First-principles data

Crystal	Space group	Case	Method	Remark	Result	measured
Mg4HgZnO6	C2/m	-	r2SCAN	-	calculated smallest direct gap 2.073 eV	-
OF$_{2}$	I4$_{1}$/amd	-	PBEsol+D3	-	calculated smallest direct gap 2.249 eV	-
cinnabar-type HgSe	P3$_{2}$21	+1.5% (11$\bar{2}$0) biaxial strain	PBEsol+D3(BJ)	-	volume 24.2 Å³/atom	unstrained HgSe (F-43m): volume 27.98 Å³/atom (diffraction)
NbVF$_{6}$	I4/mmm	+4.5% (001) biaxial strain	HSE06	-	net moment 0.00 μB/atom	-
rock-salt BaS	Fm-3m	-	PET-OMAD-S+D3(BJ) (machine-learned potential)	-	volume 30.7 Å³/atom	volume 32.58 Å³/atom (diffraction)
BaCu$_{2}$S$_{2}$	I4$_{1}$/amd	-	PBEsol	-	volume 24.0 Å³/atom	BaCu2S2 (Pnma): volume 19.51 Å³/atom (diffraction)
La3ScSe4O4	C2	-	HSE06	-	energy of formation -2.64 eV/atom	-
YScIn$_{2}$N$_{4}$	P2/m	-1.2% (001) biaxial strain	PET-OMat-S+D3(BJ) (machine-learned potential)	-	energy relative to the unstrained cell 4.402 meV/atom; mean in-plane stress, positive in tension -4.694 GPa	-
CdAlSbSe	R3m	-	SevenNet-l3i5 (machine-learned potential)	-	lowest optical phonon at the zone centre (negative if imaginary) 40.03 cm⁻¹	-
Zr$_{3}$Au	P4/mmm	-	PBEsol	-	density of states within about 0.2 eV of the Fermi level 0.743 states/eV per atom; mean Fermi velocity 3.082 10⁵ m/s; shear modulus (Hill average) 46.77 GPa; Young's modulus (Hill average) 124.2 GPa; elastic constant C11 188.7 GPa; elastic constant C12 65.15 GPa	-
tetragonal erbium iron silicide ErFe₂Si₂	I4/mmm	ε_biax = -1% in the (001) plane	MS-B86bl	-	spin polarisation near the Fermi level -73.40 %; largest spin moment on one atom 2.794 μB	-
Ca2CuAl7	P4mm	-	HSE06	-	volume 20.0 Å³/atom	-
trigonal ordered TiS₀.₅Se₀.₅Te	P3m1, trigonal	ε_biax = -3.6% in the (0001) plane	vdW-DF-C09	-	lowest optical phonon at the zone centre (negative if imaginary) 25.18 cm⁻¹	-
AgMn$_{2}$GaSe$_{4}$	I$\bar{4}$2m	-	PBEsol	not the ground state; without LO-TO splitting	top optical phonon 237 cm-1	-
LaSn$_{2}$Sb	P4/mmm	-	HSE12s	-	volume 27.6 Å³/atom	-
AlSb	P42/mnm	-1% uniaxial strain along [110]	r2SCAN	-	mean transverse strain 0.306 %	-
La$_{2}$NiInC	P4/mmm	-	HISS	doubtful: a missing or small moment may come from starting with too little spin, or none	density of states within about 0.2 eV of the Fermi level 0.591 states/eV per atom	-
CuAl2PS2	I-4m2	-	PBEsol	-	hole mass (harmonic mean over directions) 0.589 m_e; shear modulus (Hill average) 37.69 GPa; Young's modulus (Hill average) 99.12 GPa; elastic constant C11 155.0 GPa; elastic constant C12 44.42 GPa	-
SnGe3C2	Cm	at 4 GPa	LDA	-	volume 15.2 Å³/atom	-
AuZn$_{2}$Ge	P6$_{3}$/mmc	-	SevenNet-l3i5 (machine-learned potential)	without LO-TO splitting	top optical phonon 163 cm-1	-
Al$_{7}$P$_{2}$As$_{3}$Sb$_{2}$	R3m	+1.5% (10$\bar{1}$0) biaxial strain	PBEsol	-	energy relative to the unstrained cell 4.484 meV/atom; mean in-plane stress, positive in tension 1.982 GPa	-
AgSc2Au	Fm-3m	-	r2SCAN	-	density 8.382 g/cm³; mean distance to the nearest neighbour 2.939 Å; lattice constant a 6.788 Å; mean distance from the Ag site to its 8 nearest neighbours 2.939 Å	-
TiWCu	P4/nmm	-	PBEsol	-	bulk modulus 197 GPa	-
BaCuSbSe$_{3}$	P2$_{1}$/m	-	PBEsol	-	mean electron mass 0.25 m_e	-